Calculated properties

formula & space group & case & method & calculated band gap [eV] & measured \\
\hline
In2Ga2BAs5 & R3m & (11-20) surface, 4.0 Å film & HSE06 & 2.20 & - \\
Cs2NiPo2 & Immm & - & r²SCAN & 0.53 & - \\
Sc$_6$MnAs$_2$ & P-62m, #189 & (10-10) facet, 6.2 Å slab & HISS & 0.00 & - \\
Be$_2$Re & P6$_3$/mmc, #194 & (10-10) facet, 11.3 Å slab & HSE06 & 0.00 & - \\
Ge$_5$SSe$_3$Te & R3m, #160 & (11-20) facet, 5.9 Å slab & r²SCAN & 1.03 & - \\
Mg$_6$Y$_6$Rh$_2$Ag$_2$ZnAu & P-6, #174 & - & LDA & 0.00 & - \\
NaLi$_2$LaP$_2$ & P-3m1, #164 & (11-20) facet, 6.4 Å slab & HSE06 & 1.40 & - \\
BiSeBr & P6$_3$mc, #186 & - & MS2 & 1.51 & BiSeBr (Pnma): optical gap = 1.5 eV (light polarised E parallel to c) \\
Ir2Rh & - & (001) film, about 11 Å thick, with Co for the outermost Rh & HSE06 & 0.00 & - \\
IrRhCoNi & R3m, #160 & - & HSE06 & 0.00 & - \\
V$_2$WRh & P4/mmm, #123 & (110) facet, 8.6 Å slab & r²SCAN+SOC & 0.00 & - \\
MnS$_2$ & P6$_3$mc, #186 & sheet, 1 ML & r²SCAN+rVV10 & 0.54 & bulk MnS2 (Pa-3): band gap = 2.0 eV (approximate value quoted from Zhou et al.) \\
NbGe2 & P6422 & - & PBEsol & 0.00 & band gap = 0 eV (CrSi2 type, metallic, no gap) \\
RuIr$_8$ & I4/mmm, #139 & (110) facet, 17.2 Å slab & HSE06 & 0.00 & - \\
AlSiCN & P3m1, #156 & (11-20) facet, 6.2 Å slab & HSE06 & 3.10 & - \\
Zr$_3$Ta$_2$C$_5$ & - & (100) film, slab thickness ca. 14 Å, Miller indices {211} in the underlying cubic lattice, Cr substitution at the outermost Ta positions & r²SCAN & 0.00 & - \\
BaCuSbSe$_3$ & P2$_1$/m, #11 & (010) facet, 4.1 Å slab & r²SCAN & 1.82 & - \\
InAl$_3$N$_2$As$_2$ & P3m1, #156 & (11-20) facet, 9.1 Å slab & HSE12s & 0.83 & - \\
Sr$_2$Sc$_2$Bi$_2$S & I4/mmm, #139 & (100) facet, 9.7 Å slab & HISS & 0.00 & - \\
Cd$_3$Hg$_2$S$_3$Se$_2$ & C2, #5 & (100) facet, 9.4 Å slab & r²SCAN & 1.47 & - \\
Ba$_2$PtAs$_2$ & C2/m, #12 & (010) facet, 6.4 Å slab & WC & 0.00 & - \\
Ga$_2$Ge$_2$O$_7$ & C2/m, #12 & (010) facet, 8.5 Å slab & HSE06 & 4.64 & - \\
Ta3W2Mo3 & Immm & (100) surface, 6.4 Å film & r²SCAN & 0.00 & - \\
Ta$_2$MoGe$_2$Si$_4$ & C2, #5 & - & PBEsol & 0.00 & - \\
Nb$_2$V$_3$Mo$_2$ & R-3m, #166 & (0001) facet, 18.7 Å slab & r²SCAN & 0.00 & - \\
CrP$_2$ & - & (100) film, ≈7-Å-thick layer & PBEsol+SOC & 0.00 & - \\
Ba$_2$Mg$_2$Ga & C2/c, #15 & (010) facet, 11.1 Å slab & HISS & 0.00 & - \\
RbAuS2 & P4/mbm & - & PBEsol & 1.10 & - \\
ScCuOS & R-3m, #166 & - & PBEsol & 1.10 & - \\
L21 GdCu$_2$In & - & - & N12 & 0.00 & - \\
Sr$_2$PtH$_6$ & Cmce, #64 & (110) facet, 5.1 Å slab & WC & 2.41 & - \\
VMo$_4$ & C2/m, #12 & (100) facet, 12.6 Å slab & HISS & 0.00 & - \\